Computed values

crystal & symmetry & system & method & remark & top zone-centre optical mode [1/cm] & measured \\
\hline
In2LiGe & F-43m & - & PET-OMAD-S (machine-learned potential) & without LO-TO splitting & 193 & - \\
trigonal elemental selenium & No. 152 & - & PET-OMAD-S (machine-learned potential) & doubtful: it relaxed to a cell whose proportions differ from the given one's by over 8%; without LO-TO splitting & 197 & highest zone-centre phonon 233 cm⁻¹ (trigonal, vibrational spectroscopy) \\
alpha-germanium(II) telluride & - & (0001) plane strained biaxially by +0.75% & DFT-LDA & without LO-TO splitting & 114 & unstrained GeTe (rhombohedral, R3m): highest zone-centre phonon 140 cm⁻¹ (A1 mode, Raman) \\
rocksalt germanium carbide & No. 225 & (001) plane strained biaxially by +3% & GGA-PBEsol & without LO-TO splitting & 372 & - \\